Simulation summary

YRe2SiC (Cmcm, no. 63), external pressure of 8 GPa by PW91 => D(E) averaged from about 0.2 eV below to about 0.2 eV above E_F 0.422 states/eV per atom
Ti2Al3 (R-3m, no. 166) by PBEsol (remark: without LO-TO splitting) => highest Γ-point phonon frequency 327 1/cm
La3CoSnO8 (Cmcm, no. 63) by r2SCAN => net magnetization 0.00 μ_B/atom
beta-quartz GeO2 (P6222) by PBE => electron band mass 0.38 mₑ
Ta2WPtSe8 (P3m1, no. 156) by LDA (remark: doubtful: it includes the strain energy of another functional's geometry) => ΔE_f -0.53 eV atom⁻¹
CrP2 (P6/mmm) by PBEsol (remark: not the ground state) => ΔE_f 0.41 eV atom⁻¹
RuSTe (Cm, no. 8) by SevenNet-l3i5 (machine-learned potential) (remark: without LO-TO splitting) => highest Γ-point phonon frequency 346 1/cm
RuPdGe (P4/nmm, no. 129) by PET-OMat-S (machine-learned potential) => elastic modulus C11 189.3 GPa, elastic modulus C12 128.6 GPa, elastic modulus C13 150.7 GPa, elastic modulus C33 255.2 GPa, elastic modulus C44 -18.18 GPa
TaTi4C5 (R-3m, no. 166), +1.5% biaxial (0001) strain at constant perpendicular cell length by PET-MAD-S 1.6 (machine-learned potential) => strain energy 8.253 meV/atom, average in-plane normal stress (+ tensile, − compressive) 8.285 GPa
GaAlO3 (Cm, no. 8), -3% biaxial (001) strain at constant perpendicular cell length by mBJ => harmonic average of the effective mass of holes over crystal directions 3.024 mₑ
PdPtSn2 (Pmn21), +4.5% shear strain between [010] and [100] by rSCAN => D(E) averaged from about 0.2 eV below to about 0.2 eV above E_F 0.235 states/eV per atom
ordered MgS0.5Te0.5 (P3m1, no. 156), +2.4% equibiaxial strain in (11-20) by GW (G0W0 from PBE) => calculated E_gap 2.37 eV
Ru3Rh (P-6m2, no. 187), -1.5% biaxial (0001) strain at constant perpendicular cell length by PET-MAD-S 1.6 (machine-learned potential) => strain energy 12.58 meV/atom, average in-plane normal stress (+ tensile, − compressive) -10.32 GPa
Pd4Ni4Ge3Si5 (Pm), on the lattice of Co4Ni4Ge3Si5 by PBE => D(E) averaged from about 0.4 eV below to about 0.4 eV above E_F 0.265 states/eV per atom
ordered Zr0.75Ti0.25O2 (Amm2, no. 38), external pressure of 12 GPa by SevenNet-0 (machine-learned potential) => average volume per atom 10.6 Å3/atom
antiperovskite Co3AlC by r2SCAN => average volume per atom 10.0 Å3/atom
Sb2S3, sheet, +2% uniaxial strain in its plane, at right angles to a shortest lattice vector, other dimensions held by HSE06 => conduction band minimum below the vacuum level 3.93 eV
ordered Si0.5Sn0.5 (P63mc, no. 186) by LDA => structural energy difference relative to the Cm form 37.40 meV/atom
PbSnPBi (R3m, no. 160) by revPBE+D3(BJ) (remark: doubtful: the gap is so narrow that the bands may be crossed or inverted) => calculated E_gap 0.11 eV
FeNiB2 (Pmc21, no. 26) by LDA (remark: doubtful) => D(E) averaged from about 0.2 eV below to about 0.2 eV above E_F 0.233 states/eV per atom
ordered Sn0.4Si0.6C (P3m1, no. 156) by GW (G0W0 from PBE) => calculated lowest direct bandgap 2.667 eV
TiMoN2 (P-6m2, no. 187) by optB88-vdW => average volume per atom 9.9 Å3/atom
EuAu2Al2 (P4/nmm, no. 129) by PBE+U => average volume per atom 21.3 Å3/atom
SiS2 (P42/nmc, no. 137), in the unit cell of GeS2 by PET-MAD-S 1.6+D3(BJ) (machine-learned potential) (remark: without LO-TO splitting) => highest Γ-point phonon frequency 609 1/cm [expt.: unstrained SiS2 (bulk chain structure of edge-sharing tetrahedra, Ibam): highest zone-centre phonon = 630 cm⁻¹ (Raman)]
ordered GeS0.25Se0.75 (Pm, no. 6), -2% equibiaxial strain in (001) by rev-vdW-DF2 => calculated lowest direct bandgap 0.681 eV
NiBrI (R3m, no. 160), -1.5% equibiaxial strain in (0001) by PBE => calculated E_gap 0.35 eV
TiSi (Cmmm, no. 65), -2.4% equibiaxial strain in (100) by PET-OMAD-S (machine-learned potential) => wavenumber of the lowest-lying optical phonon at the Brillouin zone centre (negative if imaginary) 240.2 1/cm
TiCrCN (R3m, no. 160) by SevenNet-0 (machine-learned potential) (remark: not the ground state) => wavenumber of the lowest-lying optical phonon at the Brillouin zone centre (negative if imaginary) -106.0 1/cm
MgSiCSe (R3m, no. 160) by PBEsol (remark: doubtful) => mean first-shell distance ⟨R⟩ for the Si site 1.705 angstrom
CsCl-type AuMn by PBEsol (remark: not the ground state; without LO-TO splitting) => highest Γ-point phonon frequency 178 1/cm
La2BiAl3O9 (Cmmm, no. 65) by PBE => ΔE_f -2.84 eV atom⁻¹
MnFe2Pt2Co7 (Pmm2, no. 25), +4.5% [100]/[010] shear strain by MACE-MPA-0 (machine-learned potential) => strain energy 8.734 meV/atom, τ 5.092 GPa